formula  space group  case  functional  remark  result  measured
tetragonal ErAlP2O8  I-4m2, #119  -  PBEsol  -  highest spin moment of any atom 2.881 μB  -
Cu2CdGeS2Te2  Ama2  +0.8% biaxial strain in the (100) plane  vdW-DF2  -  computed electronic band gap 0.0 eV  -
P2Te2S  R-3m  -  HSE06+D3  -  computed smallest direct gap 1.092 eV  -
rhombohedral LiCuPb2Cl6  R3, #146  -  PBEsol  -  crystal density 4.544 g/cc; mean nearest-neighbour distance 2.426 Å; lattice parameter a 6.878 Å  -
Cd6Zn2Se5Te3  P3m1  +2.25% shear strain between [0001] and [1-100]  r²SCAN  -  elastic strain energy 0.619 meV per atom; shear stress 0.299 GPa  -
rhombohedral Ge3SbO4F3  R3, #146  on the lattice of Ge3PO4F3  r2SCAN+rVV10  -  mean nearest-neighbour distance 1.876 Å; average of the 4 shortest interatomic distances from the Sb site 1.880 Å  -
orthorhombic Fe2Co3Ga  Cmmm, #65  -  PBEsol+DMFT  -  largest persistent d-electron local moment in the paramagnet 2.458 μB; max. d-shell μ_inst 2.700 μB  -
tetragonal Ni4Au3  I4/mmm, #139  -  r²SCAN  doubtful  lowest optical phonon frequency at Γ (imaginary shown as negative) 46.74 cm^-1  -
Cu2PbTe3  Imm2  on the lattice of Cu2SnTe3  PBEsol  -  computed electronic band gap 0.0 eV  -
rhombohedral AgNCO  R3m, #160  on the lattice of NaNCO  PBEsol  -  static k value 6  -
wurtzite-stannite copper cadmium germanium sulfide  -  +1% biaxial strain in the (010) plane  HSE06  -  lattice parameter a 7.814 Å; unit-cell edge length b 6.521 Å; c-axis lattice parameter 6.380 Å; crystal density 4.499 g/cc; mean nearest-neighbour distance 2.297 Å; shortest S–X distance (X in the first shell) 2.232 Å  Cu2CdGeS4 (Pmn21): a = 7.692, b = 6.555, c = 6.299 Å (diffraction, on the paper's own axes); unstrained Cu2CdGeS4 (orthorhombic, Pmn21): density = 4.6 g/cm³ (from X-ray cell)
WRh3  Pm-3m  -  r²SCAN  -  bulk elastic modulus 311 GPa  -
SnTeS4  P-1  P-1 order with 58% unlike pairs  HSE06+D3  -  computed electronic band gap 1.6 eV  -
dolomite CaMgC2O6  -  -  evGW0@r2SCAN  -  computed smallest direct gap 9.865 eV  -
tetragonal CaCo2Sn2  I4/mmm, #139  -  r2SCAN+rVV10  -  E_form -0.1 eV atom⁻¹  -
W2Ru7Co  P3m1  -  OFR2  -  net magnetization 0.1 μB/atom  -